First-principles data

Task: estimate the r2SCAN result for trigonal NdPmO2Se (P3m1).
Answer: volume 19.3 Å³ per atom

Q: What does r2SCAN+rVV10 give for cubic Fr2PaBr6 (francium protactinium bromide) (Fm-3m)?
A: The volume is 38.3 Å³ per atom.

Q: What does r2SCAN+U give for triclinic LiIn2TiCl6 (lithium indium titanium chloride) (P-1)?
A: The volume is 24.5 Å³ per atom.

Q: What does r2SCAN give for trigonal ordered Cs1.5Na0.5ZnF4 (P-3m1)?
A: The volume is 19.3 Å³ per atom.

Q: What does r2SCAN give for FrRb5Zn2O5 (Cm)?
A: The volume is 22.7 Å³ per atom.

Task: estimate the r2SCAN result for orthorhombic FeNiCuGe2 (iron nickel copper germanide) (Pmma).
Answer: volume 13.1 Å³ per atom

Q: What does r2SCAN+rVV10 give for monoclinic C12H12B2N4 (P2_1/c)?
A: The volume is 9.1 Å³ per atom.

Task: estimate the r2SCAN result for trigonal AgUNbO6 (silver uranium niobium oxide) (P-31c).
Answer: volume 14.3 Å³ per atom

Task: estimate the r2SCAN result for orthorhombic intermetallic Y2AgAl3 (Fmmm).
Answer: volume 21.5 Å³ per atom

Task: estimate the r2SCAN+U result for tetragonal Ra2CuWO6 (radium copper tungsten oxide) (I4/mmm).
Answer: volume 14.2 Å³ per atom

Q: What does r2SCAN+rVV10 give for monoclinic C2H9N4O4P (Cc)?
A: The volume is 8.8 Å³ per atom.
Experimentally, it has a volume of 9.31 Å³/atom (293 K, diffraction).

Task: estimate the r2SCAN result for Li2Ag2Al (C2/m).
Answer: volume 15.7 Å³ per atom

Q: What does r2SCAN give for tetragonal intermetallic Ca5AgSn4 (P4/mmm)?
A: The volume is 27.3 Å³ per atom.

Q: What does r2SCAN give for DyTmO2(CN2) (P3m1)?
A: The volume is 13.5 Å³ per atom.

Q: What does r2SCAN+rVV10 give for triclinic C14H22Cu3O16S2 (P-1)?
A: The volume is 9.8 Å³ per atom.

Task: estimate the r2SCAN+rVV10 result for rhombohedral Li3Tl3CdCl8 (lithium thallium cadmium chloride) (R-3m).
Answer: volume 24.4 Å³ per atom